Calculated properties

* Ca(OH)2 (P-3m1): revTPSS average volume per atom 11.0 A^3/atom; vs experiment: volume = 11.04 Å³/atom (diffraction)
* trirutile CoTa2O6: HSEsol ion-clamped dielectric constant 4.85
* rock-salt CaSe (Fm-3m), on the r2SCAN+rVV10 structure: HSE06 with spin-orbit coupling calculated minimum direct energy gap 3.89 eV; vs experiment: smallest direct gap = 4.9 eV (at an unstated temperature)
* Dy2S3 (Pnma, no. 62): optB88-vdW lattice constant a 7.295 Å, b-axis length 3.880 Å, cell length c 15.170 Å; vs experiment: a = 10.609, b = 3.864, c = 10.429 Å (diffraction, on the paper's own axes)
* LiFePO4 (Pnma), on the r2SCAN+U structure: HISS calculated minimum direct energy gap 5.73 eV
* Ag2CrO4 (Pnma), on the r2SCAN structure: G0W0@r2SCAN calculated energy gap 2.39 eV; vs experiment: band gap = 1.82 eV (orthorhombic, powder, UV-vis diffuse reflectance)
* SmRh2 (Fd-3m, no. 227): AM05 ΔHf -0.66 eV per atom; vs experiment: formation enthalpy = -197 kJ/mol (by direct synthesis calorimetry)
* HgCl2 (Pnma): optB86b-vdW ΔHf -0.76 eV per atom; vs experiment: formation enthalpy = -230.1 kJ/mol (orthorhombic, 298 K)
* Ni2B (I4/mcm, no. 140): vdW-DF2 average volume per atom 9.4 A^3/atom; vs experiment: volume = 8.82 Å³/atom (diffraction)
* ZnAs2 (P21/c), on the r2SCAN structure: G0W0@r2SCAN, plus r2SCAN's shift by spin-orbit coupling calculated minimum direct energy gap 0.99 eV; vs experiment: band gap = 1.05 eV (monoclinic, exciton optical spectroscopy)
* monoclinic Ag3VO4: r2SCAN+rVV10 ΔHf -1.27 eV per atom
* chalcopyrite CuGaSe2 (I-42d): HSE06 average volume per atom 22.2 A^3/atom; vs experiment: volume = 21.76 Å³/atom (293 K, diffraction)
* α-SrAl2O4: rev-vdW-DF2 ΔHf -3.23 eV per atom; vs experiment: formation enthalpy = -2340.5 kJ/mol, or -3.4654 eV/atom (298 K)
* Pb (Fm-3m, no. 225): rVV10 isotropic shear modulus 11.2 GPa, aggregate Young's modulus 30.8 GPa, Poisson coefficient ν in the isotropic approximation 0.375, elastic modulus C11 48.9 GPa, elastic modulus C12 37.4 GPa, elastic modulus C13 37.4 GPa; vs experiment: shear modulus = 5.59 GPa (293 K, typical value), Young's modulus = 16 GPa (fcc, 298 K), Poisson's ratio = 0.45 (298 K), C11 = 48.5 GPa (single crystal), C12 = 39 GPa (fcc)
* CuAl2O4 spinel: PBEsol lattice constant a 8.079 Å; vs experiment: a = 8.086 Å (partly inverse spinel, inversion parameter 0.20)
* sanbornite (BaSi2O5): PBE+D3 lattice constant a 13.553 Å, b-axis length 7.710 Å, cell length c 4.624 Å; vs experiment: a = 13.53, b = 7.69, c = 4.63 Å (diffraction, on the paper's own axes)